Simulation summary

## dolomite-type SrB2SnO6, +1% biaxial strain parallel to (0001)
PBE results
lowest optical phonon at the zone centre (negative if imaginary): 114.8 cm⁻¹
mean electronic relative permittivity: 3.224
long-wavelength refractive index (mean over directions): 1.796
birefringence (extraordinary less ordinary index): -0.164

## NbTe2, sheet
MACE-MPA-0 (machine-learned potential) results
remark: without LO-TO splitting
top optical phonon: 238 cm-1

## SiO2 (Fddd), +1% biaxial strain parallel to (001)
non-SCC DFTB (tight binding) results
volume: 13.2 Å³/atom
measured: unstrained SiO2 (P3121): volume 12.58 Å³/atom (diffraction)

## GaP (R-3m), +3.6% biaxial strain parallel to (0001)
HSE06@PBE results
calculated smallest direct gap: 1.386 eV
measured: unstrained GaP (F-43m): smallest direct gap 2.78 eV (298 K, at zone centre)

## ordered MgSe0.4Te0.6 (I-4m2)
PBEsol results
energy of formation: -0.96 eV/atom

## AlSb (F-43m), -1.5% biaxial strain parallel to (001)
r2SCAN+rVV10 results
hole mass (harmonic mean over directions): 0.203 m_e
energy relative to the unstrained cell: 3.715 meV/atom
mean in-plane stress, positive in tension: -1.381 GPa
measured: unstrained AlSb (F-43m): hole mass 0.4 m_e (mean value)

## H4PF (P6_3mc)
PBE results
volume: 16.2 Å³/atom

## MgZnSiO4 (C2/m), uniaxial [010] strain of -1%
PBE results
mean electron mass: 0.36 m_e

## ordered Ta0.5Nb0.5 (Cmmm), at the lattice parameters of TaMo
r2SCAN results
bulk modulus: 248 GPa

## Cr2OSeBr2 (Pmm2)
rev-vdW-DF2 results
largest spin moment on one atom: 3.075 μB

## PdZnP4 (Pc), uniaxial [001] strain of -3%
PBEsol results
energy relative to the unstrained cell: 6.661 meV/atom
uniaxial stress, positive in tension: -4.158 GPa

## 2H delafossite CuInO2, +3.6% biaxial strain parallel to (0001)
revPBE+D3(BJ) results
remark: without LO-TO splitting
top optical phonon: 686 cm-1
measured: unstrained CuInO2 (3-layer polytype, R-3m): highest zone-centre phonon 678 cm⁻¹ (powder, Raman)